BaAgBi(11-20) surface (#194), 9.8 Å thick layer by HSEsol => ionization potential 3.84 eV
ScTiAl6 (P4/mmm), neutral Al-on-Sc antisite, 32-atom cell, from the pure elements by GGA-PBEsol => ΔEf 2.53 eV
BaSn2O3 (#29), neutral oxygen vacancy (site 3 of 3), supercell of 24 atoms by sX-LDA => calculated largest eigenvalue gap in the neighborhood of the Fermi level 0.914 eV, calculated gap between the highest occupied and lowest unoccupied levels 0.914 eV
orthorhombic palladium monosilicide, gallium substitutional on palladium, site fraction 1/16 by TM => DOS within ~0.4 eV of EF 0.318 states/eV per atom
K2PuCl6 (C2/m), (110) surface, 11.7 Å film by GGA-PBEsol => ionization potential 5.94 eV
PbSn2Te3 (#71), neutral lead-on-tin antisite defect, supercell of 30 atoms by r²SCAN => mean radial shift ⟨Δr⟩ of the defect's first neighbours (negative if inward) 0.052 angstrom
WMoS3Se (#187), vanadium substitutional on tungsten (site 2 of 2), site fraction 1/6 by rVV10 (remark: doubtful) => total spin magnetic moment of the cell 0.200 μ_B, largest local magnetic moment (spin contribution) 0.105 μ_B
La4Ag2O (#139) by GGA-PBEsol (remark: without LO-TO splitting) => top zone-centre optical mode 344 cm^-1
PtAu (#194) by HSE => DOS within ~0.4 eV of EF 0.430 states/eV per atom
PtNi3(11-20) surface (#166), 7.8 Å thick layer by BEEF-vdW (remark: doubtful: it includes the strain energy of another functional's geometry) => surface formation energy 1.95 J/m²
Y3In3Ga2N8 (#6), neutral yttrium-on-indium antisite defect (site 1 of 3), 32-atom supercell, elemental reference states by r²SCAN => ΔEf -3.11 eV
bismuth oxytelluride (Bi2O2Te) (#139) by SevenNet-l3i5 (machine-learned potential) => volume per atom 20.8 Å^3/atom
Li3RhH4 (Cmcm) by DD-r2SCANH => calculated largest eigenvalue gap in the neighborhood of the Fermi level 0.905 eV, calculated gap between the highest occupied and lowest unoccupied levels 0.905 eV
Ti4CuGa5(1 0 1) surface (#83), 13.1 Å thick layer by r2SCAN+D3(BJ)-ATM => calculated bandgap energy 0.00 eV
Sc4Hf3Zr3Co4 (#2) by r²SCAN => DOS within ~0.4 eV of EF 1.060 states/eV per atom, mixing enthalpy with respect to C2/m Sc2Zr3Co2 and C2/m Sc2Hf3Co2 0.876 meV atom⁻¹
Rb2KNbO4 (I-42m), neutral H interstitial, 32-atom cell by r2SCAN+D3(BJ) => calculated largest eigenvalue gap in the neighborhood of the Fermi level 3.501 eV, calculated gap between the highest occupied and lowest unoccupied levels 0.000 eV
Ti4GaC3 (P63/mmc), N substituting for C (site 2 of 2), 16.7% N by AM05 => DOS within ~0.4 eV of EF 0.322 states/eV per atom
Ti2MnSe6 (#12) by HSE => net magnetic moment μ 0.34 μB per atom
KAcSeTe (#160), chlorine substitutional on selenium, site fraction 1/7 by HSE => calculated largest eigenvalue gap in the neighborhood of the Fermi level 2.424 eV, total spin magnetic moment of the cell 1 μ_B, largest local magnetic moment (spin contribution) 0.065 μ_B
VW3N4(1 0 0) surface (#44), 7.1 Å thick layer by GGA-PBEsol => WF 4.55 eV
BaMnAs2O8(1 0 0) surface (#12), 12.1 Å thick layer by r2SCAN+rVV10 (remark: not the ground state) => net magnetic moment μ 0.14 μB per atom
YIrAl4Si2 (#123), nickel substitutional on iridium, site fraction 1/4 by SevenNet-l3i5 (machine-learned potential) => substitutional energy 1.32 eV
RbMnP (#129) by GGA-PBEsol => DOS within ~0.2 eV of EF 0.801 states/eV per atom, DOS spin polarization near EF -50.45 %, largest local magnetic moment (spin contribution) 1.666 μ_B; vs observed: ordered moment = 3.87 μB (powder, for Mn, 12.5 K, neutron diffraction)
VCdI4 (#12), free-standing 2D crystal, layer number N = 1 by HSE12s => ionization potential 6.64 eV
Heusler NbNi2Sn(1 1 0) surface, 8.7 Å thick layer by GGA-PBEsol => calculated bandgap energy 0.00 eV; vs observed: bulk NbNi2Sn (Fm-3m): band gap = 0 eV (a metal, no gap)
Sn3S4Se2, free-standing 2D crystal by HSE (remark: doubtful) => ionization potential 6.90 eV
BaAg2Te2 (Pnma), (010) surface, 6.9 Å film by mBEEF => ionization potential 4.29 eV
Sr2Ni4Ga3Sn (#21), aluminum substitutional on gallium (4-fold site), site fraction 1/9 by HSE => substitutional energy -0.04 eV
La3In4Ge (#140), tin substitutional on indium, site fraction 1/16 by optB88-vdW (remark: doubtful: the cells may differ in a second way, such as a distortion that only some of them made, so their differences needn't come from the stated change) => DOS within ~0.4 eV of EF 0.645 states/eV per atom
ScZrZn2(1 1 0) surface (#123), 11.5 Å thick layer by HSE => WF 3.92 eV
LiBa2AgP2 (#187) by HSE => calculated minimum direct band gap 1.362 eV, harmonic average of the effective mass of holes over crystal directions 0.203 m_0
Mg2HgZnS4 (#156) by HSE => calculated largest eigenvalue gap in the neighborhood of the Fermi level 2.148 eV, calculated gap between the highest occupied and lowest unoccupied levels 2.148 eV